First-principles data

## ScHf2Nb (Pmm2)
DFT (PBEsol) results
D(E) averaged from about 0.2 eV below to about 0.2 eV above E_F: 0.950 states/eV per atom
Fermi-surface average of v_F: 2.873 10⁵ m/s

## wurtzite aluminum arsenide
PBE0 results
theoretical lowest direct bandgap: 3.158 eV
lab value: AlAs (zinc blende, F-43m): smallest direct gap 2.9 eV (photoresponse of surface barrier contact)

## tetragonal lead zinc tin selenide (PbZnSnSe4) (No. 82), [001] axis strained uniaxially by +1%
r2SCAN meta-GGA results
average volume per atom: 31.6 Å3/atom

## cubic Pt (platinum) (No. 225)
DFT (PBE) results
average volume per atom: 15.7 Å3/atom
lab value: volume 15.09 Å³/atom (diffraction)

## monoclinic tantalum niobium oxide (TaNbO5) (No. 6), [001] axis strained uniaxially by -1.5%
DFT (PBE) results
largest Nb–ligand distance in the first coordination shell: 2.262 Å
average transverse strain: 0.561 %

## tetragonal Fe-Pt-Ni compound Fe2Pt3Ni3 (No. 99), under biaxial strain of -0.75% in the (001) plane
EAM (force field) results
average volume per atom: 12.2 Å3/atom

## orthorhombic potassium lanthanum titanium oxide (KLaTi2O6) (No. 38), under biaxial strain of -0.5% in the (001) plane
RPBE results
E(ε) − E(0): 0.753 meV per atom
direction-averaged in-plane stress σ_ip (positive for tension): -1.569 GPa

## tetragonal rutile vanadium dioxide, [001] axis strained uniaxially by +1.2%
DFT (PBE) results
total magnetic moment per atom: 0.33 μB/atom

## trigonal Mg3STe5Zn3 (No. 156)
DFT (PBEsol) results
average volume per atom: 28.7 Å3/atom

## cubic Ti-Zn compound Ti3Zn (No. 221)
r2SCAN meta-GGA results
average volume per atom: 16.0 Å3/atom

## cubic Ba2BiO6Ta, [001] axis strained uniaxially by -2%
HSE06@PBE results
theoretical band gap E_g: 3.78 eV
lab value: Ba2BiO6Ta (R-3): band gap 3.2 eV (film, 40 nm, optical absorption)

## trigonal Ge2S5Sc2 (No. 164)
LDA (VWN) results
effective mass of electrons: 0.35 m_e

## cubic lithium calcium rhenium oxide (LiCa2ReO6) (No. 225)
DFT (PBEsol) results
density: 5.526 g/cm³
mean nearest-neighbour distance: 2.037 Å
unit-cell parameter a: 7.628 Å
mean Ca-site bond distance (CN = 12): 2.697 Å

## LiBr (Pm-3m)
r2SCAN meta-GGA results
ΔE relative to the B1 phase: 291.5 meV per atom

## infinite-layer FeO2Sr
DFT (PBE) results
average volume per atom: 13.5 Å3/atom
lab value: volume 13.84 Å³/atom (diffraction)

## orthorhombic ordered Cd0.8Hg0.2Te (No. 44)
MACE-MPA-0 (machine-learned potential) results
K_0: 34 GPa